## trigonal PdTlYb (P31m), Ga-on-Tl substitution (GaTl), 1 in 9
HSE06 hybrid DFT results
substitution energy: -0.29 eV

## NiAuSn6 (R-3), (11-20) surface, 12.7 Å film
DFT (PBEsol) results
vacuum work function: 4.25 eV

## (100)-oriented tetragonal Ba2OP2Sr2 surface (I4/mmm), 9.6 Å film
sX-LDA results
remark: doubtful: it includes the strain energy of another functional's geometry
E_surf: 0.76 J/m²

## rhombohedral CdHg3S2Te2 (R3m)
MACE-MPA-0+D3(BJ) (machine-learned potential) results
ΔHf: -0.18 eV atom⁻¹

## (100)-oriented tetragonal CaCu2Zn2 surface (I4/mmm), 6.2 Å film
HSE06 hybrid DFT results
density of electronic states g(E) within roughly 0.2 eV on either side of the Fermi level: 0.287 states/eV per atom

## (001)-oriented orthorhombic IrNb surface (Pmma), 4.8 Å film
HSE06 hybrid DFT results
vacuum work function: 4.33 eV

## tetragonal CoNbRu5Ta (P4/mmm), neutral vacant Ru site (VRu) (next to 4 Nb and 8 Ru), 32-atom cell, from the pure elements
r2SCAN meta-GGA results
E_form: 2.33 eV

## (101)-oriented tetragonal IrRhTi4 surface (P4/mmm), 5.8 Å film
HSE06 hybrid DFT results
density of electronic states g(E) within roughly 0.2 eV on either side of the Fermi level: 0.644 states/eV per atom

## orthorhombic Ag2Cs2HfSe4 (C222), neutral vacant Cs site (VCs), 36-atom cell, from the pure elements
r²SCAN-L results
remark: doubtful: it includes the strain energy of another functional's geometry
E_form: 3.25 eV

## AgNCO (R-3), neutral C vacancy, 24-atom cell
vdW-DF-cx results
theoretical ε(lowest unoccupied) − ε(highest occupied): 0.894 eV

## orthorhombic Au3Pd (Pmm2)
r²SCAN+D3(BJ) results
density of electronic states g(E) within roughly 0.4 eV on either side of the Fermi level: 0.334 states/eV per atom

## Ba4SiGe (R-3m)
HSE06 hybrid DFT results
theoretical Eg: 0.37 eV

## WPd4Au (Pmmm), (110) surface, 4.5 Å film
DFT (PBEsol) results
E_surf: 1.71 J/m²

## orthorhombic GeSi2Ti2V (Cmmm), neutral antisite vanadium on the Ge sublattice, 36-atom cell, from the pure elements
PET-OMAD-S (machine-learned potential) results
E_form: 0.53 eV

## cubic AuIn3 (Fm-3m)
PBEsol+SOC results
remark: doubtful: it includes the strain energy of another functional's geometry
ΔHf: 0.02 eV atom⁻¹

## triclinic AlAs2GaInN (P1)
HSE06 hybrid DFT results
density of electronic states g(E) within roughly 0.4 eV on either side of the Fermi level: 0.037 states/eV per atom

## (100)-oriented tetragonal Hf2NNiZn surface (P4/nmm), 11.9 Å film
r²SCAN+SOC results
theoretical Eg: 0.00 eV

## RhTeCl (C2/m)
HSEsol results
theoretical Eg (direct): 1.654 eV
lab value: band gap 0.7 eV (295 K, transmission EELS excitation onset)

## trigonal Pd2PtSe3Te3 (P3m1)
WC results
density of electronic states g(E) within roughly 0.2 eV on either side of the Fermi level: 0.456 states/eV per atom

## SiSn (Pnnm), (010) surface, 12.7 Å film, hydrogen-capped
DFT (PBEsol) results
electron affinity (EA): 3.61 eV

## monoclinic O3SnTa (C2), In-on-Sn substitution (InSn) (site 2 of 2), 1 in 6
DFT (PBEsol) results
remark: doubtful: the moment doesn't fit the electron count, so bands are partly filled on this k-mesh
net spin magnetic moment per cell: 0.559 μ_B
largest local spin magnetic moment μ_spin: 0.024 μ_B

## ClNiO3Sr2, (100) surface slab, about 8 Å thick
DFT (PBEsol) results
net spin moment: 0.15 Bohr magnetons per atom

## orthorhombic Ba2Se3Sr2Te (Pmmm)
DFT (PBEsol) results
shear modulus (VRH average): 23.45 GPa
Hill-averaged Young's modulus: 58.78 GPa
E_mix (ref. Ba4Se3Te and Sr4Se3Te, both Pmmm): 34.02 meV atom⁻¹
Poisson's ratio (Voigt–Reuss–Hill average): 0.254
polycrystalline P-wave velocity: 3.804 km s⁻¹
shear sound speed (polycrystalline): 2.186 km s⁻¹

## orthorhombic Co4MoRh2W (Amm2), neutral vacant W site (VW), 32-atom cell
r²SCAN+rVV10 results
density of electronic states g(E) within roughly 0.4 eV on either side of the Fermi level: 0.809 states/eV per atom
spin polarization ratio near the Fermi energy: -27.33 %
net spin magnetic moment per cell: 18.21 μ_B
largest local spin magnetic moment μ_spin: 1.648 μ_B